Simulation summary

Measurements on WS2 (P63/mmc) find a thermal conductivity of 124 W/(m K) (in the basal plane, 295 K). When tungstenite (tungsten disulfide) (P6$_{3}$/mmc) (temperature: 300) is calculated with r2SCAN+D4, the r2SCAN Boltzmann-transport lattice thermal conductivity κ$_{l}$ along the best-conducting direction at 300 K is 200.84 W/(m·K), the lattice contribution to the thermal conductivity at 300 K (directional average, single isotope per element, r2SCAN + BTE) is 182.90 W/(m·K), the four-phonon (4ph) share of scattering among the phonons responsible for heat transport at 300 K from the Peierls–Boltzmann equation in r2SCAN is 4.4 %, the mean free path above which phonons carry half of the heat at 300 K (Boltzmann transport, r²SCAN) is 367.2 nm, the lattice thermal conductivity κ$_{a}$ at 300 K from r2SCAN BTE calculations is 200.84 W/(m·K) and the phonon thermal conductivity along b at 300 K from r²SCAN Boltzmann transport calculations is 200.84 W/(m·K).
When LiHg$_{2}$InTe$_{4}$ (I-4) (temperature: 300) is calculated with DFT (r2SCAN), the r2SCAN Boltzmann-transport lattice thermal conductivity κ$_{l}$ along the best-conducting direction at 300 K is 0.74 W/(m·K), the lattice contribution to the thermal conductivity at 300 K (directional average, single isotope per element, r2SCAN + BTE) is 0.71 W/(m·K), the four-phonon (4ph) share of scattering among the phonons responsible for heat transport at 300 K from the Peierls–Boltzmann equation in r2SCAN is 35.0 %, the mean free path above which phonons carry half of the heat at 300 K (Boltzmann transport, r²SCAN) is 53.1 nm, the lattice thermal conductivity κ$_{a}$ at 300 K from r2SCAN BTE calculations is 0.74 W/(m·K) and the phonon thermal conductivity along b at 300 K from r²SCAN Boltzmann transport calculations is 0.74 W/(m·K).
When NbMo2Al (Cmmm) is calculated with DFT (r2SCAN), the shear modulus μ is 96 GPa and the modulus of elasticity is 249 GPa.
We ran r2SCAN+rVV10 on AgInSiSe$_{4}$ (I-4) and found that its shear modulus μ is 19 GPa and its modulus of elasticity is 49 GPa.
When MgZn$_{3}$Si$_{3}$As$_{6}$S (R3) is calculated with r2SCANh, the static dielectric constant κ is 10.7.
We ran DFT (r2SCAN) on ScTi$_{3}$Mo$_{2}$C$_{6}$ (R-3m) and found that its resistivity ρ at 300 K is 108.9 μΩ·cm.
We ran hybrid DFT (HSE06) on Cs$_{4}$B$_{6}$Bi$_{5}$Sb$_{6}$ (F23) and found that its net spin moment is 0.00 μB per atom.
We ran DFT (r2SCAN) on the (211) facet of CaTa$_{2}$O$_{6}$ (calcium metatantalate) (Pbcn) and found that its surface energy σ is 1.10 J m-2.
When Li3MgUO4N (Cm) is calculated with DFT (r2SCAN), the volume per atom is 10.3 Å^3/atom.
When NaCaTi3NbV2Co6Sb8 (Pm) is calculated with DFT (r2SCAN), the formation energy per atom is -0.49 eV atom⁻¹.
When the (101) facet of Ba$_{4}$GaAl$_{5}$MoO$_{16}$ (I-4m2) is calculated with DFT-PBEsol (remark: may be polar), the surface energy σ is 1.04 J m-2.
When DyMg$_{7}$ (Cmcm) is calculated with DFT (r2SCAN), the shear modulus μ is 20.9 GPa and the modulus of elasticity is 53.6 GPa.
We ran DFT (r2SCAN) on YIn$_{2}$ (I4$_{1}$/amd) and found that its net spin moment is 0.00 μB per atom.
We ran hybrid DFT (HSE06) on Ta$_{2}$Ru$_{4}$ZnSn (Fd-3m) and found that its calculated smallest direct band-gap energy E$_{g}$,dir is 0.36 eV, its density is 13.11 g/cc and its energy relative to the most stable decomposition products is -137 meV/atom.
When Li$_{2}$MgNb$_{4}$O$_{8}$ (R-3m) is calculated with hybrid DFT (HSE06), the calculated E$_{gap}$ is 2.24 eV.
When CaI$_{2}$Cl$_{4}$ (Imma) is calculated with HSEsol, the volume per atom is 34.9 Å^3/atom.
When Li$_{5}$Nb$_{5}$WO$_{18}$ (P3) is calculated with r2SCANh, the net spin moment is 0.00 μB per atom.
Measurements on Zr2Si (I4/mcm) find a volume of 19.39 Å³/atom (diffraction). When Zr2Si (I4/mcm) is calculated with DFT-PBEsol, the volume per atom is 18.9 Å^3/atom.
When LiCu$_{2}$Bi$_{7}$Sb$_{2}$ (R3m) is calculated with r2SCAN+rVV10, the volume per atom is 29.0 Å^3/atom.
We ran G0W0@r2SCAN on Ag$_{3}$CdIn$_{4}$ (I4/mmm) (start: r²SCAN) and found that its excited-electron lifetime at 2 eV from one-shot GW is 13.4 fs, its electron λ$_{inel}$ (2 eV, G₀W₀) is 18.8 nm, its G0W0 hole lifetime at 2 eV is 12.4 fs, its inelastic mean free path (IMFP) of 2 eV holes from G₀W₀ is 14.7 nm and its electron λ$_{inel}$ (5 eV, G₀W₀) is 4.6 nm.
When NaAu$_{3}$Ga$_{4}$S$_{8}$ (Pbam) is calculated with r2SCANh, of the electrons alone, at long wavelengths, the n is 2.323 and the birefringence is 0.358.
In the lab, Zn2SiO4 (willemite, R-3) shows a band gap of 5.4 eV. We ran DFT (r2SCAN) on Zn$_{2}$SiO$_{4}$ (zinc silicate) (I-42m) and found that its calculated E$_{gap}$ is 3.29 eV.
When NaIn$_{2}$S$_{3}$ (P-3m1) is calculated with r2SCAN, from the optical spectrum, the intraband plasma energy ħω_p is 3.63 eV.
In the lab, HgS (phase not stated) shows a bulk modulus of 68.6 GPa. We ran r2SCAN+rVV10 on beta-HgS (F-43m) and found that its incompressibility is 62 GPa.